Compound & Symmetry & Case & Theory & Remark & Result & lab value \\
\hline
bismuth oxysulfide & I4/mmm, no. 139 & - & LAK & - & calculated maximum gap around the Fermi energy 1.498 eV; calculated E$_{LUMO}$ − E$_{HOMO}$ 1.498 eV & - \\
MgZnW$_{2}$O$_{8}$ & P2, no. 3 & - & HSE06@PBE & - & calculated maximum gap around the Fermi energy 4.960 eV; calculated E$_{LUMO}$ − E$_{HOMO}$ 4.960 eV & - \\
Sc$_{3}$AlN$_{4}$ & C2/m, no. 12 & - & PBE0 & - & calculated maximum gap around the Fermi energy 2.072 eV; calculated E$_{LUMO}$ − E$_{HOMO}$ 2.072 eV & - \\
zinc-blende InP & F-43m & - & LDA & - & calculated maximum gap around the Fermi energy 0.460 eV; calculated E$_{LUMO}$ − E$_{HOMO}$ 0.460 eV & band gap = 1.35 eV (sphalerite, at Γ) \\
K2H4PN & Pm & - & PBE & - & calculated maximum gap around the Fermi energy 2.075 eV; calculated E$_{LUMO}$ − E$_{HOMO}$ 2.075 eV & - \\
manganese sulfide & R$\bar{3}$m, no. 166 & - & LAK & - & calculated maximum gap around the Fermi energy 1.766 eV; calculated E$_{LUMO}$ − E$_{HOMO}$ 1.766 eV & - \\
InGaO$_{3}$ & R$\bar{3}$, no. 148 & - & LDA & - & calculated maximum gap around the Fermi energy 1.577 eV; calculated E$_{LUMO}$ − E$_{HOMO}$ 1.577 eV & InGaO3 (β-Ga2O3 type, C2/m): band gap = 3.3 eV (approximate) \\
germanium nitride & I$\bar{4}$3d, no. 220 & neutral N monovacancy (VN), 28-atom cell & PBE0 & - & calculated maximum gap around the Fermi energy 2.032 eV; calculated E$_{LUMO}$ − E$_{HOMO}$ 0.000 eV & - \\
HfSSe & - & neutral Se vacancy in a sheet, 36-atom cell & PW91 & - & calculated maximum gap around the Fermi energy 1.095 eV; calculated E$_{LUMO}$ − E$_{HOMO}$ 0.000 eV & - \\
MgZnTe$_{2}$ & P3m1, no. 156 & - & PBEsol & - & calculated maximum gap around the Fermi energy 1.364 eV; calculated E$_{LUMO}$ − E$_{HOMO}$ 1.364 eV & - \\
In$_{3}$Ga$_{2}$AlN$_{6}$ & P3m1, no. 156 & Fe substituting for Ga (FeGa) (site 2 of 2), 1 in 6 & PBE0 & - & calculated maximum gap around the Fermi energy 1.885 eV; calculated E$_{LUMO}$ − E$_{HOMO}$ 1.885 eV; cell spin magnetic moment 5 μB; largest atomic spin magnetic moment 3.760 μB & - \\
Cs2RbTaO8 & I-42m & - & PBEsol & - & calculated maximum gap around the Fermi energy 3.573 eV; calculated E$_{LUMO}$ − E$_{HOMO}$ 3.573 eV & - \\
tin disulfide & - & As substituting for S (AsS) in a sheet, 1 in 24 & HSE06 & - & calculated maximum gap around the Fermi energy 1.226 eV; calculated E$_{LUMO}$ − E$_{HOMO}$ 0.514 eV; cell spin magnetic moment 1 μB; largest atomic spin magnetic moment 0.245 μB & - \\
YScAlN$_{3}$ & P3m1, no. 156 & Zn substituting for Al (ZnAl), 1 in 4 & PBE & doubtful: the moment doesn't fit the electron count, so bands are partly filled on this k-mesh & calculated maximum gap around the Fermi energy 0.536 eV; calculated E$_{LUMO}$ − E$_{HOMO}$ 0.000 eV & - \\
TaNbO5 & P2/m & neutral O vacancy (site 2 of 6), 28-atom cell & PBEsol & doubtful: the moment doesn't fit the electron count, so bands are partly filled on this k-mesh & calculated maximum gap around the Fermi energy 2.177 eV; calculated E$_{LUMO}$ − E$_{HOMO}$ 0.000 eV & - \\
ZB gallium arsenide & - & Ge substituting for Ga (GeGa), 6.25% Ge & PBE & - & calculated maximum gap around the Fermi energy 0.201 eV; calculated E$_{LUMO}$ − E$_{HOMO}$ 0.000 eV & undoped GaAs (sphalerite, F-43m): band gap = 1.42 eV (298 K) \\
sodium bismuth sulfide & R$\bar{3}$m, no. 166 & neutral S self-interstitial (S$_{\mathrm{i}}$), 28-atom cell & LDA & - & calculated maximum gap around the Fermi energy 1.087 eV; calculated E$_{LUMO}$ − E$_{HOMO}$ 1.087 eV & NaBiS2 (alloy, Fm-3m): band gap = 1.4 eV (nanostructure, optical absorption) \\
hydrophilite (calcium chloride) & - & - & r²SCAN & - & calculated maximum gap around the Fermi energy 6.065 eV; calculated E$_{LUMO}$ − E$_{HOMO}$ 6.065 eV & band gap = 10.5 eV (single crystal, XPS and quantum yield) \\
2H-WSe2 & P63/mmc & neutral Se vacancy, 24-atom cell & HSE06 & - & calculated maximum gap around the Fermi energy 1.015 eV; calculated E$_{LUMO}$ − E$_{HOMO}$ 1.015 eV & undoped WSe2 (P63/mmc): band gap = 1.2 eV (indirect) \\
Hf$_{3}$ZrO$_{8}$ & I$\bar{4}$2m, no. 121 & neutral interstitial Li (Li$_{\mathrm{i}}$), 24-atom cell & HSE06@PBE & - & calculated maximum gap around the Fermi energy 4.784 eV; calculated E$_{LUMO}$ − E$_{HOMO}$ 0.786 eV; cell spin magnetic moment 0.999 μB; largest atomic spin magnetic moment 0.160 μB & - \\
InGaP$_{2}$ & P3m1, no. 156 & - & PBEsol & - & calculated maximum gap around the Fermi energy 0.606 eV; calculated E$_{LUMO}$ − E$_{HOMO}$ 0.606 eV & Ga0.5In0.5P (alloy, F-43m): band gap = 1.9 eV (298 K, direct, random alloy (disordered Ga/In)) \\
Ga$_{2}$S$_{2}$Te & I4$_{1}$md, no. 109 & - & PBEsol & - & calculated maximum gap around the Fermi energy 1.976 eV; calculated E$_{LUMO}$ − E$_{HOMO}$ 1.976 eV & - \\
Al$_{3}$PAs$_{2}$ & P3m1, no. 156 & neutral P monovacancy (VP), 24-atom cell & HSE06+D3(BJ) & doubtful & calculated maximum gap around the Fermi energy 0.624 eV; cell spin magnetic moment 0.500 μB; largest atomic spin magnetic moment 0.036 μB & - \\
chalcopyrite ZnSiAs2 & I-42d & neutral As vacancy, 32-atom cell & PBE & - & calculated maximum gap around the Fermi energy 0.388 eV; calculated E$_{LUMO}$ − E$_{HOMO}$ 0.000 eV & undoped ZnSiAs2 (I-42d): band gap = 1.7 eV \\
HgZnSiS$_{4}$ & I$\bar{4}$, no. 82 & Ge substituting for Si (GeSi), 1 in 8 & PBE & - & calculated maximum gap around the Fermi energy 1.661 eV; calculated E$_{LUMO}$ − E$_{HOMO}$ 1.661 eV & - \\
CdZnSnO$_{4}$ & Pmma, no. 51 & neutral O monovacancy (VO) (3-fold site), 28-atom cell & HSE06@PBE & - & calculated maximum gap around the Fermi energy 1.311 eV; calculated E$_{LUMO}$ − E$_{HOMO}$ 1.311 eV & - \\
In$_{4}$AlP$_{3}$As$_{2}$ & Cm, no. 8 & - & PBE & - & calculated maximum gap around the Fermi energy 0.429 eV; calculated E$_{LUMO}$ − E$_{HOMO}$ 0.429 eV & - \\
Cd$_{2}$Zn$_{3}$S$_{5}$ & Cm, no. 8 & neutral Zn self-interstitial (Zn$_{\mathrm{i}}$), 30-atom cell & HSE06@PBE & - & calculated maximum gap around the Fermi energy 1.709 eV; calculated E$_{LUMO}$ − E$_{HOMO}$ 0.509 eV & - \\
tantalum pentoxide & Pbam, no. 55 & Nb substituting for Ta (NbTa), 1 in 8 & BLYP & - & calculated maximum gap around the Fermi energy 2.816 eV; calculated E$_{LUMO}$ − E$_{HOMO}$ 2.816 eV & undoped Ta2O5 (phase not stated): band gap = 3.9 eV \\
MnBi2Te4 & R-3m & - & LAK & - & calculated maximum gap around the Fermi energy 0.514 eV; calculated E$_{LUMO}$ − E$_{HOMO}$ 0.514 eV & band gap = 0.17 eV (single crystal, 30 K, infrared interband onset) \\
MgZnO$_{2}$ & P$\bar{4}$m2, no. 115 & - & RPBE & - & calculated maximum gap around the Fermi energy 2.131 eV; calculated E$_{LUMO}$ − E$_{HOMO}$ 2.131 eV & Mg0.5Zn0.5O (alloy): band gap = 4.5 eV (film) \\
SnGe$_{2}$O$_{6}$ & C2/c, no. 15 & - & revPBE+D3 & - & calculated maximum gap around the Fermi energy 2.326 eV; calculated E$_{LUMO}$ − E$_{HOMO}$ 2.326 eV & - \\